r2SCAN+D3(BJ) run on orthorhombic MoSeTe [No. 62] finished: hole effective mass m_h* harmonically averaged over directions = 1.207 mₑ
vdW-DF run on orthorhombic TiNb2N3 [No. 63] finished: near-Fermi-level density of states (DOS, window half-width ≈ 0.4 eV) = 0.388 states/eV per atom
GGA-PBEsol run on tetragonal BiSi2NbO8(100) surface [No. 119], 3.4 Å film finished: calculated energy gap = 1.19 eV
GGA-PBE run on MoGeO4 [Cmmm], (010) surface, 10.1 Å film (remark: not the ground state) finished: specific surface energy = 0.80 J/m2
GGA-PBEsol run on hexagonal CdSe(11-20) surface, 6.4 Å film finished: EA = 4.09 eV; vs observed: CdSe (P63mc): electron affinity = 4.95 eV (approximate value)
LDA run on rhombohedral ZnCdHfGeO6 [No. 146] finished: effective mass of electrons = 0.28 mₑ
PBE+D3(BJ) run on trigonal Cd2In2O5 [No. 164], atomically thin sheet, 1 layer finished: ionization energy = 7.70 eV
GGA-PBE run on RhCo [P-6m2], (11-20) surface, 6.6 Å film finished: average distance from each atom to its closest neighbor = 2.479 Å, separation of the film's two opposite outermost atomic planes = 5.270 Å, separation of the closest pair of atoms = 2.395 Å
GGA-PBEsol run on MoNbAs2 [P-3m1] finished: volume per atom = 16.4 Å3/atom
GGA-PBE run on NiO [Fm-3m] (remark: not the ground state; doubtful) finished: volume per atom = 9.0 Å3/atom; vs observed: volume = 9.08 Å³/atom (diffraction)
GGA-PBE run on orthorhombic LaNiZnSi(100) surface [No. 65], 6.2 Å film finished: specific surface energy = 1.13 J/m2
GGA-PBE run on orthorhombic Pb2Ge2SSeTe2 [No. 25] finished: formation energy = -0.25 eV per atom
GGA-PBEsol run on monoclinic KLiTa2O6 [No. 5] finished: relative permittivity ε_r (electronic contribution, averaged over directions) = 3.751, isotropically averaged refractive index n(λ → ∞) = 1.937
PW91 run on monoclinic SnSi2GeO8 [No. 5] finished: volume per atom = 14.9 Å3/atom
GGA-PBE run on tetragonal FeNi4 [No. 87], neutral Fe monovacancy, 30-atom cell finished: mean outward relaxation of the nearest neighbours around the defect = -0.023 Å, max. displacement of host atoms = 0.044 Å
GGA-PBEsol run on tetragonal LaAgSb2 [No. 129], neutral Sb monovacancy (4-fold site), 32-atom cell (remark: doubtful) finished: near-Fermi-level density of states (DOS, window half-width ≈ 0.4 eV) = 0.262 states/eV per atom
rigid-ion Morse (force field) run on tetragonal SnGeO4(110) surface [No. 109], 4.7 Å film finished: specific surface energy = 1.96 J/m2
LDA run on rhombohedral YInCl2 [No. 160] (remark: doubtful: it includes the strain energy of another functional's geometry) finished: formation energy = -1.30 eV per atom
GGA-PBE run on tetragonal ZrO2, substitutional P on the O site, 1 in 16 (remark: doubtful: it includes the strain energy of another functional's geometry) finished: ΔE_sub = 8.25 eV
r2SCAN+D3(BJ)-ATM run on A-Gd2O3, substitutional Y on the Gd site, 1 in 12 finished: total magnetic moment per cell = 77 μB, largest single-site spin moment (m_max) = 6.829 μB
HSE06@PBE run on monoclinic CdHg2Zn3Se6(010) surface [No. 8], 12.7 Å film finished: calculated minimum vertical band gap = 1.635 eV
LDA run on Al4Ga2PAs2Sb3 [Pm] finished: hole effective mass m_h* harmonically averaged over directions = 0.269 mₑ, energy relative to the composition-weighted average of Ga6PAs2Sb3 and Al6PAs2Sb3 in their Pm forms = 8.172 meV atom⁻¹
GGA-PBEsol run on tetragonal Mn2ZnAl(110) surface [No. 123], 3.8 Å film finished: work function φ = 4.45 eV
LDA run on rhombohedral CdNiO2 [No. 166], neutral native O interstitial, 32-atom cell (remark: doubtful) finished: total magnetic moment per cell = 0.102 μB, largest single-site spin moment (m_max) = 1.435 μB
GGA-PBEsol run on trigonal WMoSi2C4 [No. 156], neutral Si monovacancy (site 2 of 2), 32-atom cell, from the pure elements finished: defect formation energy = 6.54 eV
GGA-PBEsol run on CdZn3S3Se [R3m], Ga substituting for Cd, 1 in 4 finished: ΔE_sub = 1.01 eV
r²SCAN run on LiC [Immm], B substituting for C, 1 in 16 finished: total magnetic moment per cell = 1 μB, largest single-site spin moment (m_max) = 0.371 μB
r²SCAN run on IrTe2 [C2/m], (110) surface, 9.3 Å film (remark: doubtful: it includes the strain energy of another functional's geometry) finished: specific surface energy = 1.03 J/m2
SevenNet-0 (machine-learned potential) run on orthorhombic Sr4Au4AsPBi2 [No. 44], neutral Au monovacancy (next to 2 As and 1 P), 24-atom cell, from the pure elements finished: defect formation energy = 0.63 eV
HSE run on trigonal Zn2Cd2Se3Te [No. 156] finished: calculated largest eigenvalue gap in the neighborhood of the Fermi level = 1.555 eV, calculated energy gap between occupied and unoccupied states = 1.555 eV
LDA run on monoclinic GeSi2N4(010) surface [No. 11], 5.9 Å film finished: average distance from each atom to its closest neighbor = 1.686 Å, separation of the film's two opposite outermost atomic planes = 4.935 Å, separation of the closest pair of atoms = 1.608 Å
r²SCAN run on orthorhombic In2BP3 [No. 44] finished: calculated energy gap = 0.47 eV